Simulation summary

(0001) C40 tantalum disilicide surface [P6_422], 8.8 Å thick by vdW-DF-cx => calculated band gap Eg 0.00 eV; vs measured: bulk TaSi2 (P6422): band gap = 0 eV (a metal, no gap)
orthorhombic GeSi [Pmma], -1.2% in-plane biaxial strain, (100)-oriented (pseudocubic {110}) by GGA-PBE => calculated widest DOS gap near the Fermi level EF 0.320 eV, calculated electronic gap between occupied and empty levels 0.320 eV; vs measured: Si0.5Ge0.5 (alloy, amorphous): optical gap = 1.43 eV (film, hydrogenated a-Si,Ge:H, about 50 at.% Ge, magnetron sputtered, Tauc plot)
MgCu2-type V2Zr by AM05 => density of states within about 0.4 eV of the Fermi energy 1.952 states/eV per atom
InGa4P5 [Cm], (010) surface, 3.9 Å film by HSE06@PBE => ionization potential 6.00 eV
(11-20) trigonal AlB3N4 surface [P3m1], 5.4 Å thick by GGA-PBEsol => surface energy σ 0.58 J/m²
tetragonal strontium titanium oxide by GGA-PBE => calculated widest DOS gap near the Fermi level EF 2.005 eV, calculated electronic gap between occupied and empty levels 2.005 eV; vs measured: band gap = 3.22 eV (perovskite, single crystal, 8 K, photoluminescence)
orthorhombic C27In2Si25 [Imm2], two solute atoms near each other by GGA-PBEsol => shortest In–In distance 3.078 Å
Ta4CN [P-3m1], S substituting for C, 1 in 4 by GGA-PBEsol => lattice parameter a 3.135 Å, lattice parameter c 9.713 Å, avg. dopant–NN distance (6 neighbors) 2.306 Å, relative change in volume per atom 2.727 %
hexagonal PtRu [P-6m2] by GGA-PBEsol => density of states within about 0.2 eV of the Fermi energy 1.349 states/eV per atom, average Fermi velocity 3.672 10⁵ m/s
monoclinic Al2Ga3InN6 [Cm] by GGA-PBE => crystal density 5.313 g cm⁻³, mean nearest-neighbor separation 1.944 Å, lattice parameter a 11.99 Å, cell length b 3.238 Å, lattice parameter c 7.698 Å, β (conventional cell) 105.0 deg
(10-10) hexagonal gold monosulfide surface [P6_3mc], 9.9 Å thick by DFT-LDA => density of states within about 0.2 eV of the Fermi energy 0.689 states/eV per atom
(001) C54 titanium disilicide surface [Fddd], 10.6 Å thick by AM05 => density of states within about 0.2 eV of the Fermi energy 0.554 states/eV per atom
(11-20) rhombohedral C3NTi4 surface [R-3m], 7.6 Å thick by GGA-PBEsol => density of states within about 0.2 eV of the Fermi energy 0.336 states/eV per atom
rhombohedral C2TaTi [R-3m], S incorporated on the C sublattice, 12.5% S-doped by GGA-PBE => density of states within about 0.4 eV of the Fermi energy 0.293 states/eV per atom
monoclinic AlN2Sc [C2/m], neutral Al-site vacancy, biaxially strained by +1% in the (11-20) plane ({110} in cubic notation), cell of 36 atoms by GGA-PBE => avg. 1NN radial relaxation around the defect (+ outward, − inward) 0.147 Å, displacement d_max of the most displaced host atom 0.161 Å
(111) antifluorite dipotassium sulfide surface, 4.2 Å thick by GGA-PBEsol => surface energy σ 0.19 J/m²
ZrO2 [Pca21], (010) surface, 10.1 Å film by DFT-LDA => E_vac − E_CBM 3.94 eV; vs measured: ZrO2 (phase not stated): electron affinity = 2.4 eV
(10-10) hexagonal CdS2Zn surface [P6_3mc], 6.9 Å thick by GGA-PBE => surface energy σ 0.37 J/m²
(010) monoclinic CdSSe2Zn2 surface [Cm], 8.1 Å thick by GGA-PBE => E_vac − E_CBM 4.05 eV
tetragonal BaIn4Si3 [P4/mmm], neutral In-site vacancy, supercell of 32 atoms by GGA-PBE => avg. 1NN radial relaxation around the defect (+ outward, − inward) 0.059 Å, displacement d_max of the most displaced host atom 0.155 Å
(110) tetragonal Al2CuNi surface [P4/mmm], 6.2 Å thick by DFT-LDA => density of states within about 0.2 eV of the Fermi energy 0.422 states/eV per atom
BiSb3Se4Te2, neutral Sb vacancy (site 3 of 3) in a sheet, 20-atom cell, from the pure elements by GGA-PBEsol => E_form 2.37 eV
L12 AuCu3 [Pm-3m], neutral Au on the Cu site, supercell of 32 atoms by PBE+D3 => density of states within about 0.4 eV of the Fermi energy 0.263 states/eV per atom
Co3Fe [Pm-3m], (111) surface, 6.0 Å film by DFT-LDA => density of states within about 0.2 eV of the Fermi energy 1.106 states/eV per atom, spin polarization around the Fermi energy -50.25 %, largest local spin magnetic moment μ_spin 2.544 μB
S8SiSn3, neutral S-site vacancy (site 3 of 3) in a sheet, supercell of 24 atoms by DFT-LDA (remark: doubtful) => E_vac − E_CBM 5.55 eV
(100) orthorhombic Al5NP4 surface [Imm2], 7.5 Å thick by HSE06@PBE => E_vac − E_CBM 3.89 eV
SrLaGe4 [P6/mmm], (11-20) surface, 4.4 Å film by DFT-LDA => mean nearest-neighbor separation 2.744 Å, slab thickness between the outermost nuclei 2.361 Å, minimum interatomic distance 2.507 Å
(11-20) trigonal AlN2W surface [P3m1], 7.4 Å thick by GGA-PBEsol => mean nearest-neighbor separation 1.880 Å, slab thickness between the outermost nuclei 6.137 Å, minimum interatomic distance 1.815 Å
CdS4Zn3, (11-20) film, about 8 Å thick, orientation given in the ordered crystal's axes, with oxygen in place of the outermost sulfur by PBE+D3 => E_vac − E_CBM 4.03 eV
(100) orthorhombic Si2TiZr surface [Pmn2_1], 7.4 Å thick by GGA-PBEsol => work function φ 3.79 eV
rhombohedral AuMn2NiSb2 [R3m] by GGA-PBEsol => density of states within about 0.4 eV of the Fermi energy 0.318 states/eV per atom, spin polarization around the Fermi energy 14.07 %, largest local spin magnetic moment μ_spin 3.866 μB
(11-20) rhombohedral Al2AsP surface [R3m], 7.9 Å thick by HSE06 hybrid DFT => E_vac − E_CBM 4.11 eV